First-principles data

According to HSE06@PBE, Ca3SO6 (space group P2_1/m) has a calculated band gap of 5.33 eV.
In experiments on GaN (P63mc), the volume is 11.52 Å³/atom (diffraction). At the SevenNet-l3i5 (machine-learned potential) level, GaN (space group P63/mmc) shows a volume of 11.3 Å³ per atom.
In the lab, KI (cubic, Fm-3m) shows a static permittivity of 5.1. According to PBEsol, KI (potassium iodide) (space group Pm-3m) has a static permittivity of 9.3.
At the PBEsol level, Sn2CSi5 (space group Cmm2) (ε_[100] = -1%, uniaxial) shows a volume of 20.1 Å³ per atom.